Calculated properties

ScInAlN3 in P3m1, (11-20) surface, 9.4 Å film by DFT-LDA => computed smallest direct gap 0.361 eV
trigonal ordered InSe0.5S0.5 in P-3m1 by revPBE+D3(BJ) => computed smallest direct gap 0.636 eV
wurtzite SnC in P63mc, (11-20) surface, 7.1 Å film, hydrogen-capped by HSE06@PBE => computed smallest direct gap 3.498 eV
MgZnSe2, (11-20) film, about 8 Å thick, with Te for the outermost Se by HSE06@PBE => computed smallest direct gap 3.283 eV
trigonal lanthanum yttrium oxide in P3m1, (11-20) face, 7.6 Å film by PBE0@PBE => computed smallest direct gap 5.286 eV
wurtzite boron phosphide, (10-10) face, 5.5 Å film by GGA-PBEsol => computed smallest direct gap 1.600 eV; vs observed: BP (F-43m): smallest direct gap 4.25 eV (film, photo- and electroreflectance)
Cd2AsBr in P3m1, (11-20) surface, 4.4 Å film by PBEsol+D3(BJ) => computed smallest direct gap 2.185 eV
tetragonal Rb2SiBrI5 in I4mm by HSE06@PBE => computed smallest direct gap 0.989 eV
orthorhombic ScGaAlN3 in Imm2, (010) face, 6.6 Å film by HSEsol => computed smallest direct gap 3.034 eV
GaAl4As5 in Imm2 by HSE06@PBE => computed smallest direct gap 2.138 eV
PbSb2O6-type SrSb2O6 in P-31m, (11-20) surface, 8.0 Å film by HSE => computed smallest direct gap 3.459 eV
rhombohedral bismuth selenide, sheet, 2 layers by PBE+D3(BJ) => computed smallest direct gap 0.521 eV; vs observed: Bi2Se3 (tetradymite-type layered, R-3m): optical gap 0.82 eV (few layers, film, 2 layers, optical absorption)
InAlSb2 in I-42d, (110) surface, 6.7 Å film by GGA-PBEsol (remark: doubtful: the gap is so narrow that the bands may be crossed or inverted) => computed smallest direct gap 0.384 eV
tetragonal sodium zinc antimonide in P4/nmm, (100) face, 6.6 Å film by RPBE (remark: doubtful: the gap is so narrow that the bands may be crossed or inverted) => computed smallest direct gap 0.241 eV
SiO2 in Pna21, (100) surface, 10.3 Å film by GGA-PBEsol => computed smallest direct gap 2.233 eV; vs observed: bulk SiO2 (P42/mnm): optical gap 8.75 eV (single crystal, 290 K, optical absorption threshold)
rhombohedral ordered Mg0.5Zn0.5O in R3m, (11-20) face, 9.8 Å film by PBE0@PBE => computed smallest direct gap 4.388 eV; vs observed: Mg0.5Zn0.5O (alloy, P63mc): band gap 4.5 eV (film)
SnBiSbSe4 in R3m, sheet, 1 layer by rev-vdW-DF2 => computed smallest direct gap 0.853 eV
orthorhombic InSc2N3 in Immm, (010) face, 6.8 Å film by DFT-LDA => computed smallest direct gap 1.300 eV
monoclinic Li2AgBr3 in C2/m by PBE0@PBE => computed smallest direct gap 4.917 eV
monoclinic ThTe2I2 in C2/m, sheet, 3 layers by HSE => computed smallest direct gap 1.718 eV
monoclinic ordered AlP0.75As0.25 in Cm, (010) face, 7.9 Å film by HSE06@PBE => computed smallest direct gap 2.333 eV
rhombohedral BaSnPCl in R3m, sheet, 1 layer by optB88-vdW => computed smallest direct gap 1.268 eV
orthorhombic cesium tetrabromoaluminate in Pnma by HSE06@PBE => computed smallest direct gap 5.414 eV
C-type lutetium pyrosilicate, (110) face, 10.6 Å film by HSE => computed smallest direct gap 5.770 eV; vs observed: bulk Lu2Si2O7 (C2/m): optical gap 7.15 eV (10 K, exciton peak in synchrotron VUV luminescence excitation)
WRuO4 in P-421m, (001) surface, 5.7 Å film by GGA-PBEsol => computed smallest direct gap 0.514 eV
Pb4S2SeTe in R3m, (11-20) surface, 11.0 Å film by r²SCAN0 => computed smallest direct gap 2.102 eV
trigonal Ga3AlIn2N6 in P31m, (10-10) face, 9.9 Å film by HSE06@PBE => computed smallest direct gap 2.366 eV
cubic carbon in Fd-3m by HSE06@PBE => computed smallest direct gap 6.945 eV; vs observed: smallest direct gap 7.4 eV (diamond, 300 K)
scheelite-type zirconium silicate, (001) face, 5.3 Å film by HSE06@PBE => computed smallest direct gap 6.192 eV
wurtzite aluminum phosphide in P6_3mc by MS2 => computed smallest direct gap 3.048 eV; vs observed: AlP (F-43m): smallest direct gap 3.6 eV (298 K)
monoclinic Mg2SnBr6 in C2/m by HSE06@PBE => computed smallest direct gap 3.888 eV
rhombohedral Zn2PI in R3m, sheet, 4 layers by HSE06+D3(BJ) (remark: doubtful: the run may have ended in a false, metastable or unconverged electronic or spin state) => computed smallest direct gap 1.717 eV